RbCsMgBr₂Cl₂ in I4mm, No. 107 was studied in r2SCAN meta-GGA, where its mean atomic volume equals 32 A^3/atom.
Within DFT (PBEsol), Pt₂Ge in I4/mmm, No. 139 is found to have a mean atomic volume of 16 A^3/atom.
Within r2SCAN meta-GGA, V₄Ni in C2/m, No. 12 is found to have a mean atomic volume of 13 A^3/atom.
In experiments on ScS (Fm-3m), the volume is 17.23 Å³/atom (diffraction). ScS in P6₃/mmc, No. 194 was studied in PET-OMAD-S (machine-learned potential), where its mean atomic volume equals 17 A^3/atom.
Within r2SCAN+D3(BJ), Nb₃Te₂ in I4/mmm, No. 139 (biaxially strained by -2% in the (001) plane) is found to have a mean atomic volume of 22 A^3/atom.
CaLa₂Ga₃ in P4/mmm, No. 123 was studied in BEEF-vdW, where its mean atomic volume equals 27 A^3/atom.
Within SevenNet-0 (machine-learned potential), ZrTi₃N₂ in Amm2, No. 38 is found to have a mean atomic volume of 13 A^3/atom.
orthorhombic perovskite LaYO₃ was studied in PET-OMAD-S (machine-learned potential), where its mean atomic volume equals 15 A^3/atom.